DFT results

Calculations on Cu3Rh (space group P63/mmc) with GGA-PBEsol yield a volume of 12.0 Å³/atom. With OFR2, we obtain for Cu$_{4}$Si (space group I4/m, #87) a volume of 11.5 Å³/atom. Calculations on Ni$_{3}$Li$_{2}$Si (space group R$\bar{3}$m, #166) with DFT-LDA yield a volume of 11.6 Å³/atom. Calculations on L12 Co$_{3}$Ti (space group Pm$\bar{3}$m, #221) (-2.4% (111) biaxial strain) with MEAM (force field) yield a volume of 11.3 Å³/atom. In the lab, unstrained Co3Ti (Pm-3m) shows a volume of 11.80 Å³/atom (diffraction). With HSE, we obtain for ZnAgSbO$_{4}$ (space group I$\bar{4}$, #82) a volume of 17.1 Å³/atom. Calculations on Ga$_{2}$InSr$_{6}$Si$_{3}$ (space group C2, #5) with GGA-PBEsol yield a volume of 29.3 Å³/atom. With PET-OMAD-S (machine-learned potential), we obtain for LaSr$_{2}$NaSe$_{4}$ (space group P2/m, #10) a volume of 28.8 Å³/atom. Calculations on CoMnHfGe (space group F$\bar{4}$3m, #216) with B3PW91 yield a volume of 13.2 Å³/atom. With rVV10, we obtain for MnNiPdO6 (space group P312) a volume of 10.8 Å³/atom. Calculations on VMoTe$_{4}$ (space group P$\bar{6}$m2, #187) with r2SCAN+rVV10 yield a volume of 25.9 Å³/atom. Calculations on SnScIO$_{6}$ (space group P312, #149) with r²SCAN yield a volume of 14.2 Å³/atom. With PET-OMAD-S (machine-learned potential), we obtain for Mg$_{5}$SrP$_{4}$ (space group P$\bar{3}$m1, #164) a volume of 20.9 Å³/atom.